DFT results

Mg4MnPd15 (P4/mmm) by r2SCAN meta-GGA -> cell volume per atom 15.1 Å3/atom
CrFe2Ni5 (I4/mmm, #139) by r2SCAN meta-GGA -> cell volume per atom 11.2 Å3/atom
LiPt4CdP (P4/mmm) by r2SCAN meta-GGA -> cell volume per atom 15.4 Å3/atom
ordered ScMg0.5Zn1.5 (P4/mmm, #123) by r2SCAN meta-GGA -> cell volume per atom 18.1 Å3/atom
La2Zn17 (R-3m, #166) by r2SCAN meta-GGA -> cell volume per atom 16.3 Å3/atom; vs experiment: volume = 16.89 Å³/atom (diffraction)
VNi2Pt2 (C2/m, #12) by r2SCAN meta-GGA -> cell volume per atom 12.9 Å3/atom
Ca2NiAsN (P4/mmm) by r2SCAN meta-GGA -> cell volume per atom 18.2 Å3/atom
PdV2Se2S4 (C2/m, #12) by r2SCAN+rVV10 -> cell volume per atom 18.4 Å3/atom